Calculated properties

[HSEsol] Mg16Cd7SnTe8Se16 in Pm, No. 6: calculated E_gap = 1.61 eV
[HSE06 hybrid DFT] KNaNdTaO5 in P4/nmm, No. 129 (remark: 4f levels left out): calculated E_gap = 4.99 eV
[HSE06 hybrid DFT] Cu2CdGeTeSe3 in Cm, No. 8: calculated E_gap = 0.76 eV
[HSE06 hybrid DFT] Hg7Cd8MoSe8S8 in P1, No. 1: calculated E_gap = 0.00 eV
[HSE06 hybrid DFT] CuHg2InS4 in Pmn21, No. 31: calculated E_gap = 0.75 eV
[HSE06 hybrid DFT] LuSb24As7S48 in Cm, No. 8: calculated E_gap = 1.85 eV
[r2SCAN+rVV10] calcium tellurite in Pnma, No. 62: calculated E_gap = 3.85 eV
[HSEsol] Ag4BiZn7In4Te16 in I-4, No. 82: calculated E_gap = 0.00 eV
[r2SCAN meta-GGA] HoNiGe2 in Cmcm, No. 63 (remark: 4f levels left out): calculated E_gap = 0.00 eV
[DD-r2SCANH with spin-orbit coupling] Sc2GeO5 in C2/c, No. 15: calculated E_gap = 7.32 eV
[r2SCAN meta-GGA] SnVO4 in I41md, No. 109: calculated E_gap = 0.65 eV
[r2SCAN meta-GGA] Zr8C4N3 in C2/m, No. 12: calculated E_gap = 0.00 eV
[HSE06 hybrid DFT] Zn3BeS4 in I-42m, No. 121: calculated E_gap = 4.01 eV
[an optimally tuned hybrid with spin-orbit coupling] KGeIO6 in P312: calculated E_gap = 6.20 eV
[G0W0 with spin-orbit coupling] arsenopyrite-type FeAsSe: calculated E_gap = 0.74 eV; vs lab value: band gap 0.6 eV (Arrhenius slope of resistivity)
[HSE06 hybrid DFT] BiAlO3 in Pcca, No. 54: calculated E_gap = 3.54 eV
[HSE06 hybrid DFT] MoAl15Bi8As8 in C2, No. 5: calculated E_gap = 0.58 eV
[r2SCAN meta-GGA] ZnSn3Nb2O9 in Cm, No. 8: calculated E_gap = 1.89 eV
[HSE06 hybrid DFT] Na3Mg2SbS6 in C2/m, No. 12: calculated E_gap = 2.01 eV
[HSE06 hybrid DFT] Ca3Ga2Si3O12 in Ia-3d: calculated E_gap = 6.51 eV
[r2SCAN meta-GGA] Ti3C2 in P-3m1, No. 164, spin-restricted: calculated E_gap = 0.00 eV
[HSE06 hybrid DFT] Ag5Se3 in P-1, No. 2: calculated E_gap = 0.00 eV
[DFT (PBEsol)] TiNb5C6 in C2/m, No. 12: calculated E_gap = 0.00 eV
[G0W0 with spin-orbit coupling] Rb4HfSe4 in P42/nmc, No. 137: calculated E_gap = 4.46 eV